Calculated properties

With r²SCAN, we obtain for Ti6MnCu4Cd2 (I4/mmm) a volumetric mass density of 6.93 g/cm3, an energy above the convex hull of competing phases of 7 meV/atom, a cohesive energy of 3.90 eV per atom and a DOS at the Fermi level of 0.49 per eV per atom. With r²SCAN, we obtain for the (103) surface plane of Fe₄Co (I4/mmm, No. 139) an E_vac − EF of 4.36 eV. With r²SCAN+rVV10, we obtain for the (001) surface plane of AcI₃ (P2₁/m, No. 11) a surface formation energy of 0.10 J/m2. With r²SCAN+rVV10, we obtain for NaZn3GaS5 (P213) a volume of 19.6 Å³ per atom. With r²SCAN+U, we obtain for V₂O₅ (P4̄m2, No. 115) a volume of 12.6 Å³ per atom. In the lab, V2O5 (Pmmn) shows a volume of 12.65 Å³/atom (diffraction). Calculations on the (0001) surface of K2Ba3F8 (P-3m1) with r²SCAN+rVV10 yield an ionisation energy of 5.59 eV. Calculations on MgCO₃ (Pnma, No. 62) with HSE06 yield a calculated minimum direct band gap of 6.51 eV. Calculations on a neutral Pt-site vacancy (V_Pt) in ThPt₃Al₂ (P6/mmm, No. 191) (Pt-rich growth conditions) with r²SCAN yield an E_form of 2.33 eV. With r²SCAN+rVV10, we obtain for the (102) surface plane of AgCuZnSnTe₄ (I4̄, No. 82) a surface formation energy of 0.47 J/m2. With r²SCAN, we obtain for Sc₄V₇C₉ (Cm, No. 8) a ΔEf of -0.57 eV per atom. Calculations on KZr₃O₂N₂ (P6₃mc, No. 186) with r²SCAN yield a bulk modulus of 164 GPa. With r²SCAN, we obtain for Ba3Sr2(O2)4F2 (C2/m) a calculated energy band gap of 2.95 eV. Calculations on interstitial H in Pt4Ga3Ge4 (P63mc) with LDA yield a binding energy of a single interstitial H atom of -0.43 eV, a change in cell volume induced by one extra hydrogen atom of 8.0 Å^3 and a M_tot(host cell + one H atom) − M_tot(host cell) of 0.00 μB. Calculations on Cu2Ti5O11 (P-1) with r²SCAN yield a volumetric mass density of 3.87 g/cm3, an energy above the convex hull of competing phases of 62 meV/atom and a cohesive energy of 6.27 eV per atom. Calculations on K3NaSn2Se (Fd-3m) with r²SCAN+rVV10 yield a modulus of rigidity of 7 GPa and a modulus of elasticity in tension of 17 GPa. Calculations on In3Se4 (R-3m) with r²SCAN+rVV10 yield a bulk modulus of 41 GPa. With r²SCAN+rVV10, we obtain for defect pyrochlore TlTaO₃ a magnetic moment of 0.00 μ_B/atom. Calculations on NdCuGe (I41md) with r²SCAN yield a volumetric mass density of 7.43 g/cm3, an energy above the convex hull of competing phases of 39 meV/atom and a DOS at the Fermi level of 0.61 per eV per atom. Calculations on Ca₆FeCrN₆ (R3, No. 146) with r²SCAN yield a magnetic moment of 0.14 μ_B/atom. Calculations on MgBe₁₂C₅N₂ (I4̄m2, No. 119) with an optimally tuned hybrid yield a calculated energy band gap of 2.71 eV. With r²SCAN, we obtain for the (100) surface plane of ZnH(OH) (P2₁3, No. 198) an ionisation energy of 7.10 eV. With r²SCAN, we obtain for AgNiO₂ (P2₁/m, No. 11) a percentage area of the main crystallographic form in the equilibrium habit of 67 %. With a calculation of effective masses (r²SCAN on HSE06's structure, without spin-orbit coupling), we obtain for Cd3B4O9 (Cmm2) an energy separation between the CBM and the opposite-spin conduction band edge of 0.00 eV, a vertical energy gap from the conduction band edge to the next band up of 1.67 eV, a smallest energy separation to the next band among states near the valence band maximum of 0.00 eV, an effective hole mass mh* along the direction of smallest mass of 2.44 m₀, a maximum eigenvalue of the hole effective-mass tensor of 26.06 m₀ and an abs(Ev↑ − Ev↓) of 0.00 eV. Calculations on AcThO2N (P-3m1) with HSE06 yield a calculated energy band gap of 3.23 eV.